According to DFT-r2SCAN, MgLaPd2Si [#119] (lattice fixed to that of MgLaPd2Ga) has a density of states within about 0.2 eV of the Fermi level of 0.695 states/eV per atom, a Drude plasma energy (mean over directions) of 4.247 eV, a Drude plasma energy (in the basal plane) of 4.688 eV, a Drude plasma energy (along c) of 3.188 eV, a resistivity times mean free path, ρλ (mean over directions) of 12.82 10⁻¹⁶ Ω m² and a resistivity times mean free path, ρλ (in the basal plane) of 10.58 10⁻¹⁶ Ω m². At the DFT-r2SCAN level, TiTaNbC3 [#99] shows a resistivity from phonons at 300 K (in the basal plane) of 24.76 μΩ cm, a resistivity from phonons at 300 K (along c) of 21.84 μΩ cm, an electron-phonon coupling constant λ of 0.772 and an electrons' mean free path at 300 K of 4.163 nm. At the DFT-HSE06 level, Cu2CdHfS2Se2 [#42] shows a calculated smallest direct gap of 2.233 eV. According to DFT-PBEsol, ordered Mg0.4Hg0.2Zn0.4Se [#119] (at 1.5 GPa) has a lowest optical phonon at the zone centre (negative if imaginary) of 25.62 cm⁻¹. According to r2SCAN+rVV10, La2FeCoO6 [#148] has a calculated band gap of 1.24 eV. At the DFT-PBEsol level, ordered Mg0.4Zn0.6S [#160] shows an energy of formation of -1.05 eV per atom. According to DFT (LDA), ordered Sc0.5Ga0.25Al0.25N [#123] (at 1.5 GPa) has a calculated smallest direct gap of 0.671 eV. At the DFT-PBEsol level, pyrite-type MgTe2 shows a shear modulus (Hill average) of 23.44 GPa, a Young's modulus (Hill average) of 59.41 GPa, an elastic constant C11 of 74.26 GPa, an elastic constant C12 of 26.64 GPa, an elastic constant C44 of 23.20 GPa and a highest zone-centre vibration of the computed cell of 226.5 cm⁻¹. At the DFT-r2SCAN level, TaMnIrAl [F-43m] (+1.5% uniaxial strain along [111]) shows a volume of 14.1 Å³ per atom. At the SevenNet-0 (machine-learned potential) level, Ca2AgCuAs2 [#187] (lattice fixed to that of Sr2AgCuAs2) (remark: without LO-TO splitting) shows a top optical phonon of 176 cm⁻¹. As measured, unstrained Mn3N2 (I4/mmm) has an ordered moment of 3.4 μB (for Mn, 11 K, neutron powder diffraction). At the DFT-PBEsol level, eta-Mn3N2 [I4/mmm] (-1.6% uniaxial strain along [001]) shows a density of states within about 0.4 eV of the Fermi level of 0.651 states/eV per atom, a highest zone-centre vibration of the computed cell of 656.2 cm⁻¹ and a largest spin moment on one atom of 2.398 μB. At the r2SCAN+D3(BJ)-ATM level, CaYCuS3 [#12] shows a mean electron mass of 0.40 electron masses. At the DFT (LDA) level, RbLiGeF6 [#149] (remark: doubtful: it includes the strain energy of another functional's geometry) shows an energy of formation of -2.94 eV per atom. According to MACE-MPA-0 (machine-learned potential), CaMnRhP2 [#119] (under uniaxial strain of +1% in the [100] direction, other dimensions fixed) has an energy relative to the unstrained cell of 1.028 meV/atom and a uniaxial stress, positive in tension of 2.083 GPa. At the DFT (LDA) level, Mg2CdI6 [#12] shows a volume of 32.9 Å³ per atom. At the PET-MAD-S 1.6 (machine-learned potential) level, NiAs-type SnCu (biaxial ε∥ = -1%, (0001) plane) (remark: without LO-TO splitting) shows a top optical phonon of 218 cm⁻¹. At the DFT-r2SCAN level, TaNb2Au6 [#166] (at 6 GPa) shows a volume of 16.7 Å³ per atom. At the DFT-HSE06 level, ordered CaTe0.6S0.2Se0.2 [#8] shows a calculated smallest direct gap of 2.795 eV. At the MS-PBEl level, Ti2CoAl3 [#166] (at 8 GPa) shows a density of states within about 0.2 eV of the Fermi level of 0.829 states/eV per atom. At the PET-OMat-S (machine-learned potential) level, SbGa3P4 [#156] (remark: without LO-TO splitting) shows a top optical phonon of 351 cm⁻¹. According to HISS, ScZrSi2As2 [#99] has a density of states within about 0.2 eV of the Fermi level of 0.365 states/eV per atom. At the N12 level, Sr2CN2Cl2 [#12] shows an energy of formation of -1.53 eV per atom. According to DFT-PBEsol, Au2CdHfSe2Te2 [#42] has a mean electron mass of 0.73 electron masses. At the DFT-PBEsol level, La4CuGa [#123] shows an elastic constant C33 of 31.13 GPa, an elastic constant C44 of 21.43 GPa, a Poisson's ratio (Hill average) of 0.276, a longitudinal speed of sound in a polycrystal of 2.782 km/s, a transverse speed of sound in a polycrystal of 1.548 km/s and an elastic Debye temperature of 171.2 K. According to PET-OMat-S (machine-learned potential), FeMn4 [#87] (at 8 GPa) has a highest zone-centre vibration of the computed cell of 286.4 cm⁻¹. At the LDA+U level, Cu2O [#224] (uniaxial [111] strain of +0.75%) shows an energy relative to the unstrained cell of 0.027 meV/atom and a uniaxial stress, positive in tension of 0.078 GPa. At the DFT (LDA) level, Cd2HgO3 [#166] (remark: doubtful: it includes the strain energy of another functional's geometry) shows an energy of formation of -1.03 eV per atom. According to DFT (LDA), TeO3 [#167] (biaxial ε∥ = +1.6%, (10-10) plane) has a calculated smallest direct gap of 1.279 eV. At the DFT-PBEsol level, AgZn2InO4 [#121] (uniaxial [110] strain of -2%) shows a lowest optical phonon at the zone centre (negative if imaginary) of 33.54 cm⁻¹. At the MACE-MPA-0 (machine-learned potential) level, TiHfCN [Pmm2] shows an energy of formation of -0.89 eV per atom. According to r2SCAN+D3(BJ), LaGa4 [#139] has an energy of formation of -0.57 eV per atom. At the rVV10 level, Sn2PtSSe5 [P3m1] (at 4 GPa) shows a lowest optical phonon at the zone centre (negative if imaginary) of 32.44 cm⁻¹.